Within DFT (r2SCAN), HfMnSiH (space group P4/nmm) is found to have a bulk modulus K of 166 GPa.
Within r2SCAN+rVV10, CrTi$_{3}$Se$_{6}$S$_{2}$ (space group Cm) is found to have a bulk modulus K of 39 GPa.
CoNi$_{2}$B (space group Pnma) was studied in DFT (r2SCAN), where its bulk modulus K equals 239 GPa.
Within r2SCAN+U+rVV10, Co$_{2}$B$_{6}$O$_{9}$F$_{3}$(NO$_{3}$) (space group R$\bar{3}$) is found to have a bulk modulus K of 88 GPa.
TmCuO3 (space group Pnma) was studied in r2SCAN+U, where its bulk modulus K equals 197 GPa.
HP-Bi2O3 (space group P31c) was studied in DFT (r2SCAN), where its bulk modulus K equals 41 GPa. In the lab, it shows a bulk modulus of 32.8 GPa (equation of state from high-pressure diffraction).
Within DFT (r2SCAN), YFe$_{5}$P$_{3}$ (space group Pnma) is found to have a bulk modulus K of 127 GPa.
Within DFT (r2SCAN), L12 Mn$_{3}$Ir is found to have a bulk modulus K of 144 GPa.
Cd$_{2}$AlAsS$_{2}$ (space group R3m) was studied in r2SCAN+rVV10, where its bulk modulus K equals 60 GPa.
magnesium fluosilicate (space group Pn$\bar{3}$) was studied in DFT (r2SCAN), where its bulk modulus K equals 41 GPa.
Within DFT-PBEsol, SrSn$_{2}$Sb$_{2}$As$_{4}$ (space group P$\bar{3}$m1) is found to have a bulk modulus K of 50 GPa.
Within r2SCAN+U, Ni$_{2}$O(AsO$_{4}$) (space group C2/c) is found to have a bulk modulus K of 113 GPa.